[PET-MAD-S 1.6 (machine-learned potential)] zinc-blende AlP: V/N = 21 Å³/atom
[GGA-PBEsol] KAgO (space group I4/mmm): V/N = 22 Å³/atom; vs experiment: volume = 22.40 Å³/atom (diffraction)
[PET-MAD-S 1.6 (machine-learned potential)] Ta2Nb2CuAgAl10 (space group I4/mmm), +3% biaxial strain in the (001) plane: V/N = 16 Å³/atom
[GGA-PBEsol] SbFeO₂F₂ (space group C2/c), biaxial ε∥ = -1%, (100) plane: V/N = 13 Å³/atom; vs experiment: unstrained SbFeO2F2 (C2/c): volume = 13.15 Å³/atom (293 K, diffraction)
[PET-OMAD-S (machine-learned potential)] orthorhombic ZnGeN2 (space group Pna21), -3% biaxial strain in the (001) plane: V/N = 11 Å³/atom; vs experiment: unstrained ZnGeN2 (Pna21): volume = 11.40 Å³/atom (diffraction)
[DFT-LDA] ordered Zr₀.₂₅Hf₀.₇₅Si (space group Pm), at 2 gigapascals: V/N = 16 Å³/atom
[MACE-MPA-0 (machine-learned potential)] AgAl5 (space group P2/m): V/N = 17 Å³/atom
[GGA-PBEsol] ordered Ge₁.₅Sn₁.₅N₄ (space group P6̄): V/N = 14 Å³/atom
[GGA-PBEsol] YbSi (space group Cmcm), uniaxial [100] strain of -0.8%: V/N = 22 Å³/atom
[AM05] VSnO4 (space group Cmmm): V/N = 11 Å³/atom
[GGA-PBE] TiTaNbC₃ (space group P3m1): V/N = 11 Å³/atom
[MACE-MPA-0 (machine-learned potential)] GaNbO₄ (space group P4̄m2): V/N = 11 Å³/atom; vs experiment: GaNbO4 (C2): volume = 12.59 Å³/atom (diffraction)
[MACE-MPA-0 (machine-learned potential)] Cd₂B₂O₅ (space group P1̄): V/N = 12 Å³/atom; vs experiment: volume = 11.68 Å³/atom (293 K, diffraction)
[MACE-MPA-0 (machine-learned potential)] PdAuAl₄ (space group R3̄m), at 10 gigapascals: V/N = 17 Å³/atom
[GGA-PBEsol] CaBGeN (space group P4/nmm): V/N = 14 Å³/atom
[PET-OMAD-S (machine-learned potential)] Ca2InSb (space group Amm2): V/N = 29 Å³/atom